Calculated properties

monoclinic AuPd₂Sc₂ (space group C2/c, #15) was studied in r2SCAN, where its distance between nearest palladium atoms equals 2.67 Å and its minimum Sc–Au interatomic distance equals 2.77 Å.

Within r2SCAN+rVV10, tetragonal Sn₂InI₅ (space group I4/mcm, #140) is found to have a first-order pressure coefficient of the electronic gap of -92.6 meV/GPa, a computed hydrostatic deformation potential of the gap (dE_g/dlnV) of 1.52 eV, a computed direct band gap deformation potential ∂Eg,dir/∂ln V of 1.38 eV and an inverse volume compressibility of 16.4 GPa.

Measurements on Ru3YB2 (P6/mmm) find a volume of 13.13 Å³/atom (diffraction). Within r2SCAN, hexagonal Ru₃YB₂ (space group P6/mmm, #191) is found to have a volume per atom of 13.1 Å^3/atom.

monoclinic VCaBaF₇ (space group P2₁/c, #14) was studied in r2SCAN+U, where its site-projected magnetic moment of V equals 1.51 μB.

monoclinic Ga₅Cu₂Mg₄ (space group P2/m, #10) was studied in r2SCAN (remark: metallic, and in good metals electrons carry most of the heat), where its K/G equals 2.13, its P-wave velocity VP equals 4.58 km s⁻¹, its shear wave velocity equals 2.46 km s⁻¹, its average sound velocity equals 2.75 km s⁻¹, its Debye temperature θD equals 319 K and its minimum lattice contribution to the thermal conductivity equals 0.80 W/(m·K).

tetragonal Ir₂NiV (space group P4/mmm, #123) was studied in r2SCAN, where its imaginary part of the interband dielectric function at 3 eV equals 28 and its imaginary part of the interband dielectric function at 5 eV equals 7.5.

monoclinic GaIn₂Cu₃Se₆ (space group C2, #5) was studied in r2SCAN, where its enthalpy of formation equals -0.56 eV per atom.

monoclinic MoFeSr₄O₈ (space group C2/m, #12) was studied in r2SCAN+U, where its me* at 2° from [101̄] equals 0.74 m_e and its me* at 2° from [101] equals 0.95 m_e.

Within r2SCAN+rVV10, rhombohedral Pb₃As₂Te₂S₄ (space group R3̄m, #166) is found to have a minimum As–S interatomic distance of 2.80 Å, a minimum As–Te interatomic distance of 2.81 Å and a minimum Pb–S interatomic distance of 2.92 Å.

Within r2SCAN, NaYb(BH4)4 (space group C2/c) is found to have a magnetic polarization J of 0.052 T.

As measured, CoPS (pyrite-type derivative, tetragonal) has a band gap of 0.4 eV (298 K). orthorhombic CoPS (space group Pca2₁, #29) was studied in r2SCAN, where its r2SCAN Eg w/o SOC equals 1.41 eV.

Within r2SCAN, hexagonal Ni₃Mg₂P (space group P6₃/mmc, #194) is found to have an abs. cross section per particle volume (small sphere in water, 400–700 nm) of 16 μm²/μm³ and an abs. cross section per particle volume (small sphere in water, 700–1350 nm) of 6.0 μm²/μm³.

orthorhombic Al₆Ni₅Cr (space group Cmmm, #65) was studied in r2SCAN, where its chromium 3d density of states at the Fermi energy per eV per chromium atom equals 0.61, its nickel 3d density of states at the Fermi energy per eV per nickel atom equals 0.39 and its aluminum 3p density of states at the Fermi energy per eV per aluminum atom equals 0.20.

Within r2SCAN, orthorhombic CuPt₂Pd₅ (space group Immm, #71) is found to have a mean ε2 over 800–2500 nm (interband only, no Drude term) of 49.

monoclinic V₂PuRbO₈ (space group C2/m, #12) was studied in r2SCAN+U, where its enthalpy of formation equals -2.56 eV per atom.

Within r2SCAN, β-ZrF₄ is found to have a B0 of 141 GPa.

monoclinic In₅Mn₂Zr₄ (space group P2/m, #10) was studied in r2SCAN, where its Vzz(Mn) equals -5.07 ×10²¹ V/m², its EFG asymmetry parameter η at the Mn site equals 0.33, its Mn quadrupolar coupling constant CQ (absolute value) equals 40.5 MHz and its frequency of the uppermost Mn NQR line equals 11.9 MHz.

Within r2SCAN, cubic RuNi₄Nb (space group F4̄3m, #216) is found to have a DOS at EF of 1.13 per eV per atom.

orthorhombic AuRh₂Mg₅ (space group Pbam, #55) was studied in r2SCAN, where its average atomic basin volume of magnesium from Bader analysis equals 6.0 Å3, its average atomic basin volume of rhodium from Bader analysis equals 35.0 Å3 and its average atomic basin volume of gold from Bader analysis equals 33.3 Å3.

hexagonal Cr₃Zn₂O₈ (space group P6₃mc, #186) was studied in r2SCAN+U, where its elastic modulus c11 equals 334 GPa, its elastic modulus c12 equals 133 GPa, its elastic modulus c13 equals 103 GPa, its elastic modulus c33 equals 213 GPa and its elastic modulus c44 equals 36.5 GPa.

tetragonal SnZn₂Rh₄Co (space group P4/mmm, #123) was studied in r2SCAN, where its computed electronic band gap Eg with SOC included equals 0.00 eV.

Within r2SCAN, monoclinic CuY₅ (space group C2/m, #12) is found to have an yttrium 4d density of states at the Fermi energy per eV per yttrium atom of 0.88 and a copper 3d density of states at the Fermi energy per eV per copper atom of 0.16.

cubic Ni₂Ce (space group Fd3̄m, #227) was studied in r2SCAN, where its elastic shear modulus equals 44.1 GPa, its Young's modulus of elasticity equals 119 GPa, its ν equals 0.35, its mass density equals 9.47 g/cc, its inverse volume compressibility equals 134 GPa and its universal elastic anisotropy index equals 0.12.

orthorhombic Cu₃RhSr₄ (space group Pmm2, #25) was studied in r2SCAN, where its enthalpy of formation equals -0.10 eV per atom.

Within r2SCAN, monoclinic Pt₆Pd₂V (space group C2/m, #12) is found to have an average atomic basin volume of vanadium from Bader analysis of 9.5 Å3, an average atomic basin volume of palladium from Bader analysis of 14.5 Å3 and an average atomic basin volume of platinum from Bader analysis of 16.0 Å3.

Within r2SCAN, cubic InNi₄U (space group F4̄3m, #216) is found to have an average net Bader charge per U atom of 1.30 e, an average net Bader charge per Ni atom of -0.39 e and an average net Bader charge per In atom of 0.26 e.

In6Ga8Sn (space group R-3) was studied in r2SCAN, where its indium 5s density of states at the Fermi energy per eV per indium atom equals 0.076, its indium 5p density of states at the Fermi energy per eV per indium atom equals 0.27, its gallium 4s density of states at the Fermi energy per eV per gallium atom equals 0.062, its gallium 4p density of states at the Fermi energy per eV per gallium atom equals 0.35, its tin 5s density of states at the Fermi energy per eV per tin atom equals 0.067 and its tin 5p density of states at the Fermi energy per eV per tin atom equals 0.52.

Within r2SCAN, trigonal Al₂ScLa₃O₉ (space group P3̄m1, #164) is found to have an average net Bader charge per La atom of 2.16 e, an average net Bader charge per Sc atom of 2.04 e, an average net Bader charge per Al atom of 2.59 e and an average net Bader charge per O atom of -1.52 e.

Within r2SCAN, cubic GaMgF₆ (space group Fm3̄m, #225) is found to have a volume per atom of 14.2 Å^3/atom.

rhombohedral UY₃K₄S₈ (space group R3̄m, #166) was studied in r2SCAN+rVV10, where its electron band mass equals 0.61 m_e.

Sc2Mg3Zn3 (space group R3m) was studied in r2SCAN, where its Drude plasma energy ħΩ_p equals 4.57 eV, its r.m.s. Fermi speed equals 6.38 ×10⁵ m/s, its ρλ equals 15.4 ×10⁻¹⁶ Ω m², its ħω_p,min equals 4.40 eV, its highest plasma frequency ωp in any direction equals 4.65 eV and its ρλ product along the best axis equals 15.0 ×10⁻¹⁶ Ω m².

BaGaSbF (space group P4/nmm) was studied in r2SCAN+rVV10, where its optical dielectric constant (real part, 633 nm) equals 10 and its imaginary part of the dielectric constant at a wavelength of 633 nm equals 8.9.